DFT results

With r2SCAN0+SOC, we obtain for BaPtWO6 (P312, #149) a calculated band gap of 4.1 eV.
With rVV10, we obtain for In2Ga4TeS3Se2 (Cm, #8) a calculated band gap of 0.7 eV.
Calculations on Li2LaAlO4 (I-42m, #121) with GW (G0W0 from PBEsol) yield a calculated band gap of 6.9 eV.
Calculations on CsYSe2 (R-3m, #166) (at the lattice parameters of CsLaSe2) with r2SCAN yield a calculated band gap of 2.5 eV.
Calculations on Mg6IrCu2 (P-3m1, #164) with HSE06 yield a calculated band gap of 0.0 eV.
Calculations on CuInGa4S8 (P-42m, #111) with HSE06 yield a calculated band gap of 2.0 eV.
Measurements on Ga2AlN3 (alloy, P63mc) find a band gap of 4.09 eV (film, photoluminescence peak). With HSE06, we obtain for Ga2AlN3 (C2221) a calculated band gap of 3.8 eV.
Calculations on InAl3BAs5 (R3m) with HSE06 yield a calculated band gap of 0.2 eV.